Computed values

Crystal; Space group; Case; Theory; Remark; Theoretical energy gap [eV]; measured
27R-SiC; R3m; +2.4% biaxial strain in the (0001) plane; DFT-PBEsol; -; 1.7; unstrained SiC (α (wurtzite), P63mc): band gap 3.3 eV (indirect)
ordered K0.5Li0.5Ta0.5Nb0.5S3; R3; -; PBE0@PBE; -; 1.9; -
CoNi4Si10; C2/m; -; DFT (LDA); -; 0.0; -
Sc3AlO6; R3; cell parameters taken from In3AlO6; DFT-PBE; -; 4.0; -
Al2AsSb; P-4m2; P-4m2 order; DFT-PBE; -; 0.7; -
WSTe; P-3m1; (0001) biaxial strain, ε_∥ = -2.25%, ε_⊥ = 0; PBE0; -; 1.3; -
In2GeSiO7; Cm; biaxially strained by +0.75% in the (100) plane; HSE06@PBE; -; 3.9; -
HgBiO2; P4mm; -; rVV10; doubtful: it relaxed to a cell whose proportions differ from the given one's by over 8%; 0.0; -
BiLaO3; R3c; at p = 5 GPa; HSE03; -; 4.2; -
ScIn2AlO6; Cm; +1% axial strain along [100] at fixed cross-section; DFT-PBE; -; 2.0; -
Na3Sb; P6_3/mmc; cell parameters taken from Na3As; HSEsol; -; 1.5; unstrained Na3Sb (α, P63/mmc): band gap 1.1 eV
Sb2SeTe2; -; 2D slab, uniaxial Δa/a_0 = +1.5%, with a the shortest lattice vector; PBE0@PBE; -; 1.7; -
SnSSe; P63mc; +1.5% biaxial strain in the (0001) plane; PBE0@PBE; -; 1.9; SnSSe (alloy, P-3m1): band gap 1.59 eV (nanostructure, diffuse reflectance)
VReS4; -; 2D slab, uniaxial Δa/a_0 = +3%, with a the shortest lattice vector; revPBE; -; 0.9; -
trigonal Se; P3_221; +3% axial strain along [11-20] at fixed cross-section; HSE06@PBE; -; 1.1; unstrained Se (hexagonal, P3121): band gap 1.74 eV (300 K, direct)
orthorhombic CrVO4; Cmcm; -; hybrid DFT (HSE06); not the ground state; 3.2; optical gap 2.62 eV (from a Tauc plot for direct transitions, at room temperature, by optical absorption, on a pressed polycrystalline pellet)
LaScO3; P3m1; at p = 2 GPa; DFT-PBE; -; 3.5; LaScO3 (Pnma) at ambient pressure: band gap 6.0 eV (onset of optical conductivity)
tetragonal PbTiO3; P4mm; biaxially strained by +0.8% in the (001) plane; GW (G0W0@LDA); -; 3.1; -
BiIn2GaSe6; R3; -; HSE06@PBE; -; 1.2; -
B2AlAs3; Imm2; -; HSE06@PBE; -; 1.1; -
SnCdSSe; -; sheet, on the lattice of SnGeSSe; SCAN; -; 0.0; -
ordered SnZr0.5Ti0.5O3; P4/mmm; cell parameters taken from Pb2ZrTiO6; DFT-PBE; -; 1.2; -
Ru5Cu3; Im-3m; -; DFT-PBEsol; -; 0.0; -
Li2BaGa2; I4/mmm; -; DFT-PBEsol; -; 0.0; -
MgGeAs2; P3m1; -; DFT-PBEsol; -; 0.0; -
Mn2PtNi9; P4/mmm; -; WC; -; 0.0; -
HgPNI2; Amm2; -; DFT (LDA); -; 0.9; -
Cu2ZnTiS4; I-42m; -; vdW-DF-cx; -; 0.7; -
ordered Sc0.8Al0.2N; R-3m; shear strain of +2.4% between the [11-20] and [1-100] directions; DFT-PBE; -; 0.2; -
monoclinic ZrO2; P21/c; -; DFT-PBEsol; -; 3.6; band gap 5.3 eV
ordered Hf0.5Zr0.5O2; P-4m2; at p = 9 GPa; HSE06@PBE; -; 6.3; -
Mn3Ru3In2C2; P4mm; -; DFT (LDA); -; 0.0; -